Calculated properties

- Na2Sr3PbO6 (C2/m): r2SCAN meta-GGA electron effective mass mn* (density of states) 0.44 m0, Nc at room temperature 7.4e+18 cm⁻³, energy offset of the second conduction band from the first 4.43 eV, effective mass of a hole (m*h) 3.7 m0, hole DOS effective mass 9.3 m0, valence band effective density of states Nv at room temperature 7.1e+20 cm⁻³
- RbPdH (Cmcm): r2SCAN meta-GGA absolute value of the nuclear quadrupole coupling constant of hydrogen 0.042 MHz, highest NQR transition frequency for H 0.039 MHz
- triclinic LiCaP3O9 (P-1): r2SCAN meta-GGA average volume per atom 11.8 Å3/atom; vs observed: volume 11.76 Å³/atom (296 K, diffraction)
- orthorhombic francium beryllium sulfide (Fr2Be3S4) (Ibam): r2SCAN shifted to the HSE06 gap na(589 nm) 2.16, RI at 589 nm (along b) 2.16, n (E ∥ c, λ = 589 nm) 2.13
- triclinic Ba2Te2S5 (P-1): r2SCAN+rVV10 energy above the convex hull 82 meV atom⁻¹, cohesive energy Ec 3.86 eV atom⁻¹, volumetric mass density 4.23 g cm⁻³, formation energy per atom including spin-orbit coupling -1.094 eV atom⁻¹
- tetragonal NbVRh2 intermetallic (P4/mmm): r2SCAN meta-GGA formation energy from the elements -0.46 eV atom⁻¹
- orthorhombic ScNiRhAu intermetallic (Pmmm): r2SCAN meta-GGA magnetization 0.11 T, spin polarization at the Fermi level -66 %
- tetragonal LaY5Al4 intermetallic (P4/mmm): r2SCAN meta-GGA zz component of the La electric-field-gradient tensor in its principal axis system -10.2 ×10²¹ V/m², quadrupole asymmetry parameter for lanthanum 0.00, absolute value of the nuclear quadrupole coupling constant of lanthanum 51.0 MHz, highest NQR transition frequency for La 10.9 MHz